First-principles data

According to DFT-r2SCAN, La2Ag2O2SeS (P4mm) (remark: without LO-TO splitting) has a highest phonon wavenumber at q = 0 (without LO–TO splitting) of 449 cm^-1.
At the r²SCAN+rVV10 level, HfS2 (P63/mmc) (remark: has imaginary modes; without LO-TO splitting) shows a highest phonon wavenumber at q = 0 (without LO–TO splitting) of 335 cm^-1. When HfS2 (1T, P-3m1) is measured, the highest zone-centre phonon is 337.4 cm⁻¹ (single crystal, 300 K, Raman scattering).